First-principles data

ZnK₃F₆ [P1̄, No. 2] was studied in vdW-DF-C09, where its theoretical band gap equals 0.00 eV.
Within PBEsol0, AlAg₂BS₄ [I4̄, No. 82] is found to have a theoretical band gap of 3.83 eV.
Within B1WC, ZrS₃ [P2₁/m, No. 11] (-3.6% biaxial strain in (001), no Poisson relaxation) is found to have a theoretical band gap of 1.50 eV. In the lab, unstrained ZrS3 (ZrSe3 type, P21/m) shows an optical gap of 2.2 eV (optical absorption).
Within PBEsol, NaK2Br3 [I4/mmm] is found to have a theoretical band gap of 4.10 eV.
Ta₂ScLaO₈ [C2, No. 5] was studied in RS-DDH, where its theoretical band gap equals 5.79 eV.
Within HSE06, Zn₃Mg₃SeTe₅ [P3m1, No. 156] is found to have a theoretical band gap of 1.60 eV.
SnPb₇Se₈ [Fm3̄m, No. 225] was studied in GW (G₀W₀@r2SCAN), where its theoretical band gap equals 0.17 eV.
CuBaGe₂ [R3̄m, No. 166] was studied in AM05, where its theoretical band gap equals 0.00 eV.
PbBaGe₂O₆ [Fm3̄m, No. 225] was studied in HSE12, where its theoretical band gap equals 1.35 eV.
Within HSE06, La2Cu2GeGa [P-6m2] is found to have a theoretical band gap of 0.00 eV.
Within MS0, hcp Al [P6₃/mmc, No. 194] is found to have a theoretical band gap of 0.00 eV. Measurements on Al (phase not stated) find a band gap of 0 eV (a metal, no gap).
tetragonal rutile SnO₂ was studied in DD-RSH-CAM, where its theoretical band gap equals 3.97 eV. When it is measured, the band gap is 3.7 eV (rutile, 0 K).
Within HSE06, RhAg₂KF₆ [R3̄, No. 148] (lattice parameters set to RbAg₂RhF₆ values) is found to have a theoretical band gap of 3.75 eV.
NaAgF2 [R-3m] was studied in r2SCAN, where its theoretical band gap equals 2.44 eV.
Be₃SO₂ [Cmc2₁, No. 36] was studied in vdW-DF3-opt2, where its theoretical band gap equals 5.37 eV.
Within PBEsol, ordered Mg₀.₂₅Hg₀.₇₅Se₀.₂₅Te₀.₇₅ [R3m, No. 160] (under biaxial strain of +1.6% in the (0001) plane) is found to have a theoretical band gap of 0.00 eV.
Within r2SCAN, Sn₂Ag₂La [I4/mmm, No. 139] is found to have a theoretical band gap of 0.00 eV.
TaAlO₄ [P2/c, No. 13] was studied in DD-RSH-CAM, where its theoretical band gap equals 6.68 eV.
ordered W₀.₅Mo₀.₅S₁.₇₅Se₀.₂₅ [P3m1, No. 156] (under biaxial strain of -1.5% in the (0001) plane) was studied in GFN1-xTB (tight binding) (remark: doubtful: it relaxed to a cell whose proportions differ from the given one's by over 8%), where its theoretical band gap equals 0.91 eV.
Al₄SrO₇ [C2/c, No. 15] ([010] axis strained uniaxially by +2%) was studied in HSE06, where its theoretical band gap equals 5.40 eV. Measurements on Al4SrO7 (C2/c) find an optical gap of 5.11 eV (powder, doped with 15% Dy3+, combustion synthesis, UV absorption).
Al₂ZnAgLa [Imm2, No. 44] was studied in BLYP, where its theoretical band gap equals 0.00 eV.
Within TPSS, HgZr₅ [P4/mmm, No. 123] is found to have a theoretical band gap of 0.00 eV.
NbTa₂K₃O₉ [Cmmm, No. 65] was studied in r2SCANh, where its theoretical band gap equals 3.13 eV.
Within r2SCAN+D3(BJ), Bi4Te3S3 [Pmn21] is found to have a theoretical band gap of 0.94 eV. Experiment gives Bi2Te1.5S1.5 (alloy, R-3m) a band gap of 0.2 eV (ARPES at 10-80 K).